Simulation summary

According to r²SCAN, CaGa₂Mn₂ [C2/m] has a density of 5.01 g/cm³, a cohesive energy of 3.17 eV/atom and a states at Fermi level of 0.297 per eV per atom.
According to r²SCAN, CuLaO₆PtSr [R3] has a volume of 12 Å³/atom.
According to r2SCAN+U fit to orders, Mn₂MoO₆Ta [R3] (transition: Curie) has a mean-field Curie temperature by the fit to orders of 311 K, a Curie-Weiss temperature by the fit to orders of -303 K, a magnon bandwidth by the fit to orders of 82 meV and a spin-wave stiffness by the fit to orders of 106 meV Å².
At the r²SCAN level, Be₄FeGa [F4̄3m] shows a computed band gap of 0.0 eV.
According to r²SCAN, skutterudite cobalt triarsenide has a computed band gap of 0.2 eV. In the lab, it shows a band gap of 0.25 eV (skutterudite, approximate).
According to r²SCAN, α-cristobalite beryllium difluoride [P4₁2₁2] has a density of 2.23 g/cm³, an energy above competing phases of 5 meV/atom and a cohesive energy of 5.35 eV/atom. In the lab, BeF2 (amorphous, glass) shows a density of 1.99 g/cm³. In the lab, BeF2 (phase not stated) shows a cohesive energy of 5.13 eV per atom (heats of formation).
According to PBEsol, B-type neodymia has a PBEsol gap of the bands other than f, at the valence in the Hubbard-I limit of 3.5 eV.
According to r2SCAN+rVV10, PbSc₂Se₄ [Cmcm] has a formation energy of -1.6 eV/atom.
At the PBE level, B₂BeC₂ [P4̄m2] shows a net magnetic moment of 0.0 μB/atom.
According to PBE, B₂Ce [P6/mmm] has a formation energy of -0.5 eV/atom.
According to r²SCAN, Cs₅N₃Se₂ [I4/mcm] has a net magnetic moment of 0.0 μB/atom.
At the r²SCAN level, Br₆LaNa₃ [R3] shows an electronic permittivity of 2.94.
At the r2SCAN+U, with Eu²⁺ and U = 5 eV level, EuS₃Zr [Pnma] shows a position of the lowest empty 4f level by r2SCAN+U of 10.0 eV and a position of the highest filled 4f level by r2SCAN+U of -0.2 eV.
At the r²SCAN level, Ag₁₅Mn₂Pd₃ [R3̄m] shows a volume of 17 Å³/atom.
According to r²SCAN, CeFe₅Rh₁₀ [I4/mmm] has a largest atomic moment of 3.47 μB, a magnetisation of 0.00 T, a size of the spin polarisation at Fermi level of 0.0 % and a lead of parallel spins over the best other order of -19.5 meV per magnetic atom.
According to r2SCAN+rVV10, CsN₂V [Cmce] has a formation energy of -1.0 eV/atom.
At the r2SCAN+U level, Cl₂₆Mn₁₂Ni [P3̄] shows a volume of 23 Å³/atom.
At the r²SCAN level, LiMn₃Se₄ [I4̄2m] shows a largest atomic moment of 4.11 μB, a magnetisation of 0.00 T, a size of the spin polarisation at Fermi level of 0.0 % and a lead of parallel spins over the best other order of -8 meV per magnetic atom.
According to diffusion Monte Carlo on cohesion (with LDA's fixed nodes), zircon-type scandium orthoarsenate has a cohesive energy by diffusion Monte Carlo of 5.49 eV per atom.
According to r2SCAN+rVV10, thallium tetrachloroaurate [I4/mcm] has a formation energy of -0.8 eV/atom.
According to PBE, BPt₂U [P6₂22] has a net magnetic moment of 0.7 μB/atom.
At the r2SCAN+U level, RbFe2F6 [Pnma] shows a largest altermagnetic splitting of 0.00 eV, a mean altermagnetic splitting of 0.001 eV and a lead of the best altermagnetic order over the best other of 2.6 meV per magnetic atom.
According to r²SCAN, AsAuSr [P6₃/mmc] has a volume of 25 Å³/atom.
According to PBE, CaNiO₆Si₂ [C2/c] has a volume of 11 Å³/atom. Experiment gives it a volume of 10.88 Å³/atom (diffraction).
At the r²SCAN level, Y5Pd2In4 [Pbam] shows a net magnetic moment of 0.0 μB/atom.
According to r2SCAN+U+rVV10, vanadium(IV) oxychloride [Imm2] has a density of 3.07 g/cm³ and an energy above competing phases of -49 meV/atom. In experiments on VOCl2 (Immm), the density is 2.88 g/cm³ (293 K, pycnometry).
According to HSE06, Ba₃MgO₈Si₂ [P3̄m1] has a volume of 14 Å³/atom.
At the r2SCAN+rVV10 level, BiClHgS₂ [Pnma] shows a net magnetic moment of 0.0 μB/atom.
According to HSE06, ordered Cd₀.₅Zn₀.₅Te [P4̄m2] has a computed band gap of 1.8 eV.
According to r²SCAN, BiNaO₂ [C2/c] has an electronic permittivity by r2SCAN of 4.76.
At the r2SCAN+U level, Cs₂O₈Ta₂V [P4bm] shows a largest atomic moment of 0.73 μB, a magnetisation of 0.00 T and a lead of parallel spins over the best other order of -1 meV per magnetic atom.
According to PET-MAD, Na₄O₃Sn [Cc] (temperature: 1200) has a mean linear thermal expansion from 300 K to 1200 K in dynamics under a universal potential of 29.7 10⁻⁶/K and a largest less least expansion among the cell's axes, from 300 K to 1200 K, in dynamics under a universal potential of 13.9 10⁻⁶/K.